- NbMo2Te6 (space group C2/m, No. 12): HSE06 (remark: doubtful: it includes the strain energy of another functional's geometry) heat of formation -0.35 eV atom⁻¹
- Ag2Se (space group P-3m1): r2SCAN+rVV10 V/N 20.2 A^3/atom; vs experiment: Ag2Se (P212121): volume 19.86 Å³/atom (290 K, diffraction)
- Cs2ScRuO6 (space group Fm-3m, No. 225): r²SCAN bulk modulus B0 131 GPa
- LiAgAl2Sn2Se8 (space group Imm2, No. 44): evGW0@PBEsol calculated band-gap energy 0.65 eV
- SrYAgSe3 (space group Cmcm, No. 63), (100) in-plane biaxial strain of +1%: MACE-MPA-0 (machine-learned potential) V/N 26.4 A^3/atom
- Sr2TaNO3 (space group Immm, No. 71), (001) in-plane biaxial strain of +1.5%: r²SCAN strain energy per atom 6.194 meV atom⁻¹, mean in-plane stress (negative in compression) 4.552 GPa
- SnSbSe (space group Pnna): PET-OMat-S (machine-learned potential) (remark: doubtful: it includes the strain energy of another functional's geometry) heat of formation -0.16 eV atom⁻¹
- Tl2PbBr4 (space group C2/m, No. 12), -2.4% strain applied along the [100] axis: PET-OMAD-S (machine-learned potential) V/N 34.6 A^3/atom